monoclinic B2O3 [Cc] | r2SCAN meta-GGA | cell volume per atom 7.1 A^3/atom; vs experimental value: B2O3 (P3121): volume 9.05 Å³/atom (diffraction)
tetragonal TaBO4 [I41/a] | r2SCAN meta-GGA | ρ_calc 8.71 g/cm^3 | energy above the lowest-energy combination of other phases 208 meV/atom | E_coh 6.97 eV per atom; vs experimental value: TaBO4 (behierite, I41/amd): density 7.86 g/cm³
tetragonal Au4WO5 [I-4], temperature: 600, bands: hse06, carriers: holes, doping: 19 | phonons at Γ and the response to a field (r2SCAN+U) | relative permittivity ε_r (static, AMSET input) 5.9 | effective polar-mode energy E_po 59 meV
AgGaTe2 [R3m] | HSE06+D3 | E_f -0.13 eV per atom; vs experimental value: AgGaTe2 (I-42d): formation enthalpy -119.6 kJ/mol, or -0.3099 eV/atom (298 K, EMF)
hexagonal DyNbB4 [P6/mmm] | r2SCAN meta-GGA | electrical resistivity of a square nanowire 8 nm wide at room temperature (r2SCAN) 22.1 μΩ cm
trigonal SmBi8 [P-3m1] | r2SCAN+rVV10 | ρ_calc 9.86 g/cm^3 | energy above the lowest-energy combination of other phases 184 meV/atom | density of states at the Fermi energy 0.70 per eV per atom
RuSbAs [P21/c], (001) surface | r2SCAN+rVV10 | surface energy γ 1.48 J/m²
cubic Au3Al [Pm-3m] | r2SCAN meta-GGA | G-modulus 25 GPa | Young's modulus E 71 GPa
monoclinic Na2SnS3 [C2/m] | G₀W₀@r2SCAN | fast impact ionisation onset E_onset for holes (G₀W₀) 3.4 eV | G_0W_0 lifetime τ_e at E − E_CBM = 15 eV 0.69 fs | theoretical G0W0 band gap used for the impact ionization rates 3.00 eV
orthorhombic Ca3Ta2Nb4O12 [Pmm2] | r2SCAN meta-GGA | G-modulus 90 GPa | Young's modulus E 229 GPa
Sc7Ni2Ga [P42/nmc] | r2SCAN meta-GGA | E_f -0.39 eV per atom
monoclinic SiAs2S4 [C2] | r2SCAN+rVV10 | ρ_calc 2.92 g/cm^3 | energy above the lowest-energy combination of other phases 55 meV/atom | E_coh 3.68 eV per atom
Ni3Si2 [P21/m], (012) surface, no spin | r2SCAN meta-GGA | workfunction 4.91 eV
CdTiO3 [Pmc21] | r2SCANh | theoretical electronic band gap 3.71 eV; vs experimental value: CdTiO3 (Pnma): band gap 2.8 eV (powder, diffuse reflectance)
hexagonal BaAg2 [P6/mmm] | r2SCAN, for the best-conducting or the mean polarisation (remark: above a zero of ε1 at 1.35 eV that is too damped to count) | lowest plasmon energy (best-conducting or mean polarization) 7.77 eV
chalcopyrite MgSiN2 | DD-RSH-CAM | offset of the lowest direct gap above the band gap calculated with DD-RSH-CAM 0.23 eV
Mg3B4O [R-3m] | DFT (PBEsol) | phonon-limited electrical resistivity at room temperature in the lowest-resistivity direction 10.69 μΩ cm | ρ_max/ρ_min over crystal directions 6.31 | phonon-limited electrical resistivity at 77 K from the Ziman formula 0.27 μΩ cm | relative temperature coefficient of the electron-phonon resistivity, d(ln ρ)/dT, at room temperature 0.621 % per K | electron momentum relaxation time at room temperature (Drude model) 14.7 fs | Drude plasma frequency ω_p from PBEsol 4.74 eV
orthorhombic WNiB [Pnma] | DFT (PBEsol) | total magnetic moment per atom 0.00 μ_B/atom
AgSb3 [R-3m], (10-11) surface | r2SCAN+rVV10 (remark: perhaps lowered by a distortion) | surface energy γ 0.59 J/m²
monoclinic FeRuP8 [C2], temperature: 300 | r2SCAN meta-GGA | lattice contribution to the c-axis thermal conductivity at room temperature from Boltzmann transport theory at the r2SCAN level 37.78 W/mK | r2SCAN gain in phonon thermal conductivity at room temperature with all elements monoisotopic 4.0 %
hexagonal MgPo [P63/mmc], temperature: 300 | Boltzmann equation in PET-MAD, on a structure that the potential relaxed and DFT didn't | avg. phonon linewidth/frequency (300 K, BTE, ML potential) 9.96 %
monoclinic La2B8O15 [P2/c] | r2SCAN meta-GGA | K_0 189 GPa
orthorhombic Pb3La2Sn3S12 [Pmc21] | HSE06 hybrid DFT | density of states effective mass for electrons m_de with the HSE06 hybrid functional 0.28 m_e | HSE06 conduction-band complexity factor 1 | smallest principal electron effective mass (HSE06) 0.22 m_e | HSE06 conduction-band effective mass in the heavy-mass direction 0.37 m_e | HSE06 minimum direct CB1–CB2 splitting near the CBM 0.33 eV | assured electron Fermi-surface complexity factor N_v*K* at the HSE06 level 1
rhombohedral Hf2Al4C5 [R-3m], gap: HSE06, wavelength: 248, period: 100, width: 30, height: 150 | an index that was given by hand (remark: with an index that was given by hand) | 248 nm transmittance as a wire-grid polarizer 41 % | refractive index n of the film at 248 nm 2.79 | film extinction coefficient at 248 nm 1.60